DFT results

At the MACE-MPA-0 (machine-learned potential) level, tetragonal Ca2TiRuO6 (P4/mmm) shows a mean atomic volume of 12.0 Å³ per atom. According to PET-MAD-S 1.6+D3(BJ) (machine-learned potential), tetragonal Pb2HfTiO6 (I4/m) has a mean atomic volume of 12.9 Å³ per atom. According to PBE, YH2F (P4/mmm) has a mean atomic volume of 19.8 Å³ per atom. At the LDA level, orthorhombic RhCo (Cmmm) shows a mean atomic volume of 12.2 Å³ per atom. At the PBEsol level, orthorhombic VSe (vanadium monoselenide) (Cmcm) ((001) biaxial strain, ε = +1%) shows a mean atomic volume of 16.8 Å³ per atom. In the lab, unstrained VSe (P63/mmc) shows a volume of 16.59 Å³/atom (diffraction). At the PBE level, orthorhombic ScBa2NbO6 (Amm2) shows a mean atomic volume of 14.6 Å³ per atom. According to PET-OMAD-S (machine-learned potential), tetragonal Ba2CaWO6 (barium calcium tungstate) (I4/m) has a mean atomic volume of 14.6 Å³ per atom. As measured, it has a volume of 14.81 Å³/atom (diffraction). At the r²SCAN level, monoclinic VCuI2F (P2/m) shows a mean atomic volume of 24.2 Å³ per atom. According to PBEsol, trigonal NiAs2O6 (P-31m) has a mean atomic volume of 9.7 Å³ per atom. According to r²SCAN+rVV10, trigonal ZrSSe (P3m1) has a mean atomic volume of 24.3 Å³ per atom. According to PBE, tetragonal Sr2Co2O5 (P4/mmm) (FM) has a mean atomic volume of 12.6 Å³ per atom. Experimentally, Sr2Co2O5 (Ima2) has a volume of 13.36 Å³/atom (diffraction). At the PBE+D3 level, hexagonal HgTe (mercury telluride) (P63/mmc) shows a mean atomic volume of 28.4 Å³ per atom. As measured, HgTe (F-43m) has a volume of 33.70 Å³/atom (diffraction). At the PBEsol level, tetragonal Ba2Zn3As2O2 (I4/mmm) ((100) biaxial strain, ε = -1.5%) shows a mean atomic volume of 18.3 Å³ per atom. At the PET-OMat-S (machine-learned potential) level, tetragonal Ni3Cu3Al2 (P-4m2) ((110) biaxial strain, ε = -1.5%) shows a mean atomic volume of 11.6 Å³ per atom. According to PBE, monoclinic GeO2 (germanium dioxide) (Cc) ((001) biaxial strain, ε = +1.5%) has a mean atomic volume of 17.3 Å³ per atom. In experiments on unstrained GeO2 (P42/mnm), the volume is 9.20 Å³/atom (diffraction). At the PBEsol level, trigonal Cd6S3SeTe2 (P3m1) shows a mean atomic volume of 28.3 Å³ per atom.